Calculated properties

* CaGeAs2 [I-42d], under 0.5 GPa pressure: GGA-PBEsol (remark: doubtful: the gap is so narrow that the bands may be crossed or inverted) calculated band gap 0.12 eV
* Al3GaO4 [C2], +2% biaxial strain in the (001) plane, other dimensions held: GGA-PBEsol calculated band gap 2.25 eV
* Ti3Co3IrAl [C222_1]: r²SCAN calculated band gap 0.00 eV
* V2CrRuN4 [P3m1], -2.4% [1-100] uniaxial strain: r2SCAN-L calculated band gap 0.00 eV
* C3H5N9 [P-1], (001)-plane biaxial strain: -1.5%: evGW0@r2SCAN calculated band gap 6.78 eV
* Co4Pd [R-3m]: HSE calculated band gap 0.00 eV
* Y2FeC [Immm], ferromagnetic: GGA-PBEsol calculated band gap 0.00 eV
* TiPt3S8 [C2/m]: r2SCAN+rVV10 calculated band gap 0.64 eV
* Sn2As2Se5 [P-3m1], P-3m1 configuration, 14% heteroatomic pairs: HSE calculated band gap 0.00 eV
* RuPt4Zn [P4/mmm]: GGA-PBEsol calculated band gap 0.00 eV
* infinite-layer SrCuO2 [P4/mmm], -3.6% biaxial strain in the (100) plane, other dimensions held: WC calculated band gap 0.00 eV [observed: unstrained SrCuO2 (phase not stated): optical gap = 1.8 eV]
* Y3Si [R-3m]: WC calculated band gap 0.00 eV
* Pd2AuAgSn4 [P-3m1], +1.5% [0001] uniaxial strain, lateral dimensions fixed: OFR2 calculated band gap 0.00 eV
* Cd2HfZrN4 [Imma], Imma configuration, 46% heteroatomic pairs: HSE calculated band gap 2.31 eV
* iron disulfide (FeS2) [Pnnm], keeping the FeSe2 lattice: r2SCAN+rVV10 calculated band gap 0.98 eV
* zirconium germanate (ZrGeO4) [P4/nbm]: HSE calculated band gap 5.39 eV
* UAsSe [P4/nmm]: mBEEF calculated band gap 0.00 eV [observed: band gap = 0 eV (PbFCl type, metallic, no gap)]
* MnTe [I-4m2]: HSE12s calculated band gap 3.08 eV [observed: MnTe (hexagonal, P63/mmc): optical gap = 1.35 eV (80 K, optical absorption)]
* KInCl3 [R-3]: HSE calculated band gap 3.11 eV
* ZrTiO4 [P-421m], +2% uniaxial strain along [001]: LDA calculated band gap 2.31 eV [observed: unstrained ZrTiO4 (alloy, Pbcn): band gap = 3.65 eV (diffuse reflectance at room temperature)]
* AlB3As4 [R3m], +1% [1-100] uniaxial strain: HSE calculated band gap 0.68 eV
* Sc2Nb6AsP3 [Amm2]: GGA-PBEsol calculated band gap 0.00 eV
* InAl6P7 [R3m], +2% [11-20] uniaxial strain: HSE calculated band gap 1.63 eV
* Ba5As3 [P6_3/mcm], (0001)-plane biaxial strain: +4.5%: HSE calculated band gap 0.00 eV
* TiNi2Si6 [P-3m1], (0001)-plane biaxial strain: -1%: HSE calculated band gap 0.00 eV
* CoNiAlSi2 [Pm]: HSE12s calculated band gap 0.00 eV
* BaLaPd2As2 [P-3m1]: HSE calculated band gap 0.00 eV
* YAuPb [P6_3/mmc]: HSE calculated band gap 0.00 eV
* Ca4Mg2As2BiSb [Cm], +1% [001] uniaxial strain, lateral dimensions fixed: PBE0 calculated band gap 2.24 eV
* Tl2Ni3Se4 [Fmmm], +3.6% shear strain between [010] and [100]: HSE12 calculated band gap 1.26 eV
* wurtzite ZnTe [P63mc], -3% biaxial strain in the (11-20) plane: r²SCAN calculated band gap 1.68 eV [observed: ZnTe (P63mc): band gap = 2.3 eV (nanostructure, micro-photoluminescence of single nanowires at room temperature)]
* Ta4Co3 [P6/mmm]: HSEsol calculated band gap 0.00 eV